{"compound": "SnPtSSe3", "space_group": "P3m1", "system": "Sb substituting for Se (site 1 of 3), 1 in 12", "method": "PBE+rVV10L", "electronic DOS in a window of about ±0.4 eV centered on the Fermi energy [states/eV per atom]": 0.293}
{"compound": "Mo", "method": "LDA", "electronic DOS in a window of about ±0.4 eV centered on the Fermi energy [states/eV per atom]": 0.682, "shear modulus (VRH average) [GPa]": 129.1, "Hill-averaged Young's modulus [GPa]": 338.9, "elastic constant C11 [GPa]": 527.3, "elastic constant C12 [GPa]": 189.2, "elastic constant C44 [GPa]": 107.7, "experiment": "shear modulus 125.6 GPa, Young's modulus 320 GPa (bcc, 293 K), C11 463.7 GPa (bcc, 298 K), C12 161.6 GPa (298 K, ultrasonic pulse superposition), C44 110 GPa (bcc, single crystal, 298 K)"}
{"compound": "Ti2Ta2NbVC6", "space_group": "Amm2", "method": "r2SCAN", "electronic DOS in a window of about ±0.4 eV centered on the Fermi energy [states/eV per atom]": 0.379}
{"compound": "Cu3Co3S4Se2", "space_group": "P3m1", "method": "PBE+rVV10L", "electronic DOS in a window of about ±0.4 eV centered on the Fermi energy [states/eV per atom]": 0.724, "spin polarization near the Fermi level [%]": -8.78, "maximum local spin moment [Bohr magnetons]": 0.822}
{"compound": "MgPd6Au", "space_group": "P4/mmm", "system": "Fe_Pd (next to 4 Au and 8 Pd), 1 in every 24 substituted", "method": "PBEsol", "electronic DOS in a window of about ±0.4 eV centered on the Fermi energy [states/eV per atom]": 0.872, "spin polarization near the Fermi level [%]": -8.28, "total magnetic moment per cell [Bohr magnetons]": 4.396, "maximum local spin moment [Bohr magnetons]": 3.229}
{"compound": "epsilon-ZrH2", "system": "neutral B_i, periodic cell with 24 atoms", "method": "LDA", "electronic DOS in a window of about ±0.4 eV centered on the Fermi energy [states/eV per atom]": 0.281}
{"compound": "Pt4NiSi5", "space_group": "P3m1", "method": "LAK", "electronic DOS in a window of about ±0.4 eV centered on the Fermi energy [states/eV per atom]": 0.354}
{"compound": "CoPt2NiSi4", "space_group": "Pm", "system": "neutral Co_Pt (next to 2 Co, 2 Pt and 6 Si), periodic cell with 32 atoms", "method": "LDA", "electronic DOS in a window of about ±0.4 eV centered on the Fermi energy [states/eV per atom]": 0.287}
{"compound": "Si2GeSn", "space_group": "P-6m2", "system": "Sb_Sn, 1 in every 8 substituted", "method": "LDA", "electronic DOS in a window of about ±0.4 eV centered on the Fermi energy [states/eV per atom]": 0.159}
{"compound": "Ta2WPtSi2Ge2", "space_group": "Pm", "method": "r2SCAN", "electronic DOS in a window of about ±0.4 eV centered on the Fermi energy [states/eV per atom]": 0.565}
{"compound": "WMoCuAl5", "space_group": "P4/mmm", "system": "Hf substituting for W, 1 in 4", "method": "r2SCAN", "electronic DOS in a window of about ±0.4 eV centered on the Fermi energy [states/eV per atom]": 0.216}
{"compound": "aurostibite (AuSb2)", "system": "Ga_Au, 1 in every 8 substituted", "method": "r2SCAN", "electronic DOS in a window of about ±0.4 eV centered on the Fermi energy [states/eV per atom]": 0.359}
{"compound": "IrNiAs", "space_group": "P4/nmm", "system": "neutral As-on-Ir antisite, 24-atom cell", "method": "PBE", "electronic DOS in a window of about ±0.4 eV centered on the Fermi energy [states/eV per atom]": 0.389}
{"compound": "Na2ZnTaO4", "space_group": "P-6m2", "system": "N_O (next to 3 Ta), 25% N doping", "method": "PBE", "electronic DOS in a window of about ±0.4 eV centered on the Fermi energy [states/eV per atom]": 0.120}
{"compound": "Zr4CN3", "space_group": "R-3m", "system": "Hf_Zr (next to 6 N), 25% Hf doping", "method": "r2SCAN", "electronic DOS in a window of about ±0.4 eV centered on the Fermi energy [states/eV per atom]": 0.286}
{"compound": "SiC", "space_group": "C2", "system": "neutral Si_C (site 3 of 3), periodic cell with 30 atoms", "method": "PBEsol", "electronic DOS in a window of about ±0.4 eV centered on the Fermi energy [states/eV per atom]": 0.164}